DFT results

formula  symmetry  system  measured  method  remark  mean atomic volume [Å^3/atom]
monoclinic Ba$_{4}$SbI$_{5}$  C2/m  -  -  PBEsol0+SOC  -  49.3
orthorhombic AlGa$_{3}$AsP$_{3}$  Pmm2  -  -  DFT-r2SCAN  -  20.9
tetragonal Zn$_{3}$Au$_{2}$Rh  P4/mmm  -  -  r2SCAN+SOC  -  14.8
trigonal AlGa$_{3}$P$_{2}$As$_{2}$  P3m1  [1-100] axis strained uniaxially by +2.4%  -  DFT-r2SCAN  -  21.8
trigonal Zn$_{6}$S$_{3}$SeTe$_{2}$  P3m1  -  -  DFT-HSE06  -  23.4
orthorhombic Cs$_{2}$SeS$_{2}$  Cmc2$_{1}$  -  -  DFT-r2SCAN  -  35.8
Ag2CS3  P21/m  -  -  vdW-DF2  -  23.4
cubic RhVSb  F-43m  under 2.5 GPa pressure  -  r2SCAN+rVV10  -  18.0
Fe6AlGe  P4/mmm  -  -  DFT-HSE06  doubtful: it relaxed to a cell whose proportions differ from the given one's by over 8%  13.0
rhombohedral ZrP (zirconium monophosphide)  R3m  -  ZrP (Fm-3m): volume 18.30 Å³/atom (diffraction)  r2SCAN-L  -  18.7
In4GaP4Sb  Imm2  -  -  SOGGA  -  25.6
cubic Ni$_{2}$TiMg  Fm-3m  -  -  r2SCAN-L  -  13.4
orthorhombic ScYGe$_{2}$  Amm2  -  -  TPSS  -  20.9
Hg2Ge2P3As  C2  -  -  PBEsol+D3(BJ)  -  22.3
tetragonal Al$_{4}$Cu$_{4}$Mo$_{3}$V  I4mm  under 4 GPa pressure  -  DFT-PBEsol  -  13.4
tetragonal In$_{2}$Pt$_{3}$W  P4/mmm  -  -  PET-OMat-S (machine-learned potential)  -  17.3
tetragonal Ir$_{2}$HfY  P4/mmm  -  -  DFT-r2SCAN  -  18.7
hexagonal LiO (lithium peroxide)  P-62m  under 9 GPa pressure  LiO (P63/mmc) at ambient pressure: volume 8.37 Å³/atom (diffraction)  DFT-PBEsol  -  7.4
rhombohedral Sr$_{2}$TeBr$_{2}$  R-3m  [0001] axis strained uniaxially by +0.75%  -  HSE06+D3  -  37.9
tetragonal Ga$_{2}$CuAsTe$_{2}$  I-4m2  -  -  DFT-HSE06  -  26.0
trigonal AlIn$_{3}$As$_{2}$Sb$_{2}$  P3m1  under 6 GPa pressure  -  DFT-PBEsol  -  27.1
rhombohedral Y$_{4}$Ba$_{3}$O$_{9}$  R3  -  -  GAM  -  17.6
tetragonal RhZrHf$_{2}$  P4/mmm  [110] axis strained uniaxially by -1.6%  -  DFT-r2SCAN  -  19.7
monoclinic Cd$_{6}$Te$_{4}$SSe  Cm  -  -  SevenNet-0 (machine-learned potential)  -  33.4